Within revTPSS, Hg$_{2}$SeTe (Pmmm) (remark: doubtful: it includes the strain energy of another functional's geometry) is found to have a formation energy of -0.03 eV atom⁻¹.
Within HSE06@PBE, Ge2HfN4 (Pm) (+4.5% biaxial strain in the (010) plane, other dimensions held) is found to have a calculated E$_{g}$ of 2.16 eV.
AlGaAsSb (R3m) was studied in SevenNet-l3i5+D3(BJ) (machine-learned potential), where its lowest zone-centre optic mode frequency (negative when imaginary) equals 59.03 cm⁻¹.
Within rSCAN, Al$_{4}$N$_{3}$P (P3m1) is found to have an average DOS within approximately ±0.2 eV of the Fermi level of 0.044 states/eV per atom.
TiO$_{2}$ (Fd-3m) (-1.5% (001) biaxial strain) was studied in PBE+U, where its volume equals 25.4 A^3/atom. Experiment gives unstrained TiO2 (P42/mnm) a volume of 10.41 Å³/atom (diffraction).
Within CHGNet 0.3.0 (machine-learned potential), Pb5STe4 (I4/mmm) (at 1 GPa) is found to have a volume of 33.2 A^3/atom.
Within PET-OMAD-S+D3(BJ) (machine-learned potential), Ta2O5 (Pmm2) (+2% biaxial strain in the (100) plane) is found to have an energy difference ΔE with respect to the unstrained lattice of 15.26 meV per atom and an average in-plane stress (tensile positive) of 9.423 GPa.
Within GW (G0W0 from PBE), ScAlB2N4 (P3m1) is found to have a calculated E$_{g}$ of 3.14 eV.
ZrHf$_{2}$GeO$_{8}$ (Pmm2) was studied in PBE, where its average electron effective mass equals 0.35 m0.
NaCl (P6$_{3}$mc) (lattice parameters set to AgCl values) was studied in HSE06, where its calculated minimum direct band gap equals 6.422 eV. Experiment gives unstrained NaCl (Fm-3m) a band gap of 9.0 eV (approximate value).
Within r2SCAN, TiZrN$_{2}$ (P4/mmm) is found to have a volume of 10.9 A^3/atom.
SnPdY (F-43m) was studied in MACE-MPA-0 (machine-learned potential), where its K$_{0}$ equals 66 GPa.
Within PET-OMat-S (machine-learned potential), BiSnCuPd (Pmm2) is found to have a lowest zone-centre optic mode frequency (negative when imaginary) of 39.20 cm⁻¹.
A two-dimensional crystal of NbSSe was studied in PBEsol, where its average DOS within approximately ±0.2 eV of the Fermi level equals 0.889 states/eV per atom and its mean in-plane stiffness (2D Young's modulus) equals 90.42 N/m.
Within MACE-MPA-0 (machine-learned potential), BaAl2ZrO6 (P4/mmm) (remark: without LO-TO splitting) is found to have a highest Γ-point phonon frequency of 831 cm⁻¹.
A two-dimensional crystal of ZrSnSe$_{4}$ was studied in MACE-MPA-0 (machine-learned potential), where its formation energy equals -0.81 eV atom⁻¹.